DFT results

## chalcopyrite zinc silicon nitride, +2% (110) biaxial strain, out-of-plane dimension fixed
r²SCAN results
total (electronic + ionic) dielectric constant: 9.9

## CrVO4-type GaPO4 (Cmcm)
GGA-PBEsol results
total (electronic + ionic) dielectric constant: 10.6
measured: GaPO4 (P3121): static permittivity 6.2 (single crystal, in the basal plane, 293 K, dielectric measurement at 50 kHz)

## sodium lithium indium oxide (Na2Li3InO4) (C2, No. 5)
r²SCAN results
total (electronic + ionic) dielectric constant: 8.1

## potassium silver cadmium sulfide (KAgCdS2) (P2/c, No. 13)
r²SCAN results
total (electronic + ionic) dielectric constant: 9.2